Computed values

formula & symmetry & case & functional & computed energy band gap [eV] & measured \\
\hline
lithium calcium silicate (Li₂CaSiO₄) & I4̄2m & - & evGW0 & 8.99 & - \\
Sc₃BiO & Pm3̄m & - & DFT-HSE06 & 0.00 & - \\
orthorhombic MgGeN2 & Pna21 & - & an optimally tuned hybrid with spin-orbit coupling & 4.68 & MgGeN2 (Pna21): band gap = 4.28 eV (film, optical transmittance) \\
InSnTe & R-3m & - & DFT-HSE06 & 0.36 & - \\
Zr₂SnN & P6₃/mmc & - & DFT-HSE06 & 0.00 & - \\
C2F4 & P21/c & - & DFT-HSE06 & 6.66 & - \\
Sr3Si2As4 & C2/c & - & DFT-HSE06 & 1.56 & - \\
Ga₂₇As₂₆N & P1 & - & HSEsol & 1.10 & - \\
Ag₂AlBO₄ & I4̄ & - & DFT-r2SCAN & 1.33 & - \\
CuIn₂AsTe₂ & Cc & - & DFT-HSE06 & 0.65 & - \\
Ga₃₂P₃₂O & Cm & spin polarization neglected & r2SCAN+rVV10 & 1.71 & - \\
chalcopyrite cadmium silicon arsenide & - & - & an optimally tuned hybrid with spin-orbit coupling & 1.41 & band gap = 1.6 eV \\
Bi₃SbTe₂ & P3m1 & - & DFT-HSE06 & 0.00 & - \\
ordered VSe₀.₉₃₇₅S₀.₀₆₂₅ & Fmm2 & - & DFT-HSE06 & 2.40 & - \\
Co₂Be & I4/mmm & - & DFT-r2SCAN & 0.00 & - \\
Sr2Zr7O16 & R-3 & - & HSEsol & 5.70 & - \\